Simulation summary

tetragonal WSeO6 (P4/mmm), at 3 GPa; DFT (PBEsol); DOS(E_F) 0.241 states/eV per atom
Nb2CIn MAX phase (P63/mmc); r2SCAN meta-GGA; a 3.182 angstrom; c lattice constant 14.45 angstrom; crystal density 8.195 g cm⁻³; mean NN distance 2.402 angstrom [experiment: a = 3.17, c = 14.37 Å, density = 8.29 g/cm³ (X-ray diffraction)]
SnGeSi (Imm2), +3% uniaxial strain along [100]; r2SCAN meta-GGA; longest Ge–X distance (X = first-shell neighbor) 2.614 angstrom; average lateral strain -0.642 %
hexagonal CuCaP (P63/mmc), under biaxial strain of +1% in the (0001) plane, other dimensions fixed; SevenNet-0 (machine-learned potential); E_strained − E_unstrained 2.497 meV atom⁻¹; half-trace of the in-plane stress tensor (compression negative) 2.108 GPa
TlNaF2 (R-3m); PBE0@PBE; calculated bandgap 3.99 eV
hexagonal H4AsF (P63mc); DFT (PBEsol); mean NN distance 1.337 angstrom; ⟨d_NN⟩ (As site, 4-fold coordination) 1.674 angstrom
CaTi2Sn2 (P4/nmm); DFT (PBEsol) (remark: doubtful); N(E) within ~0.2 eV of E_F 1.636 states/eV per atom; spin polarisation near the Fermi level 24.78 %
Zr2Ti2CN3 (R-3m); DFT (PBEsol); atomic volume 10.7 Å3/atom
trigonal TaSi3C4 (P3m1), uniaxial [11-20] strain of +0.8%; DFT (PBEsol); atomic volume 11.3 Å3/atom
HfSnS2Se2 (P3m1); r²SCAN+D3(BJ); a 3.716 angstrom; c lattice constant 12.25 angstrom; crystal density 5.887 g cm⁻³; mean NN distance 2.604 angstrom; distance from hafnium to the closest atom in its first coordination shell 2.549 angstrom; longest Hf–X distance (X = first-shell neighbor) 2.671 angstrom
H12CrP4Cl2I (C2/m); DFT (PBEsol); atomic volume 17.7 Å3/atom
GeBi2STe3, isolated sheet, +1.5% in-plane uniaxial strain perpendicular to the shortest lattice vector; DFT-LDA; E_strained − E_unstrained 1.048 meV atom⁻¹; uniaxial stress (tension positive) 1.214 N/m
β-Mg3As2 (P-3m1); vdW-DF-C09; frequency of the lowest Γ-point optical mode (negative values denote imaginary frequencies) 112.3 cm-1
trigonal TiZrHfN3 (P3m1), +0.5% (0001) biaxial strain; PET-OMat-S (machine-learned potential); E_strained − E_unstrained 0.725 meV atom⁻¹; half-trace of the in-plane stress tensor (compression negative) 2.075 GPa
rhombohedral AlGa5P6 (R3); DFT (PBEsol); atomic volume 20.2 Å3/atom
tetragonal CdSbAlS4 (I-4), at 6 GPa; DFT (PBEsol); a 5.336 angstrom; c lattice constant 10.34 angstrom; crystal density 4.394 g cm⁻³; mean NN distance 2.326 angstrom; distance from sulfur to the closest atom in its first coordination shell 2.236 angstrom; longest S–X distance (X = first-shell neighbor) 2.612 angstrom
tetragonal Hf2CaSrO6 (P4/mmm); SevenNet-l3i5 (machine-learned potential); ΔE_f -3.31 eV/atom
orthorhombic Nb2AsP (Imm2); rSCAN (remark: doubtful); N(E) within ~0.2 eV of E_F 0.155 states/eV per atom; mean magnitude of the group velocity on the Fermi surface 3.311 10⁵ m/s
tetragonal In2Sc3N5 (I4/mmm), -2% (001) biaxial strain; DFT (PBEsol); ε_zz (z normal to the (001) plane) 1.588 %
hexagonal CrS (P63/mmc); DFT (PBEsol) (remark: not the ground state); atomic volume 13.4 Å3/atom [experiment: volume = 14.81 Å³/atom (diffraction)]
tetragonal HfO2, -0.5% (001) biaxial strain; DFT (PBEsol); E_strained − E_unstrained 1.185 meV atom⁻¹; half-trace of the in-plane stress tensor (compression negative) -3.128 GPa
ZrTi5N6 (C2/m); DFT (PBEsol); atomic volume 9.8 Å3/atom
tetragonal MgKCsSe2 (P-4m2), lattice parameters set to CsKMgTe2 values; DFT-LDA (remark: doubtful); direction-averaged hole mass m_h (harmonic mean) 1.753 m_e
NiPt (Pm-3m); EAM (force field) (remark: doubtful: the cell is unstable against strain in DFT); Voigt–Reuss–Hill shear modulus 36.74 GPa; E_Hill 104.1 GPa; second-order elastic constant C11 215.7 GPa; second-order elastic constant C12 202.6 GPa; second-order elastic constant C44 93.22 GPa; VRH Poisson's ratio 0.416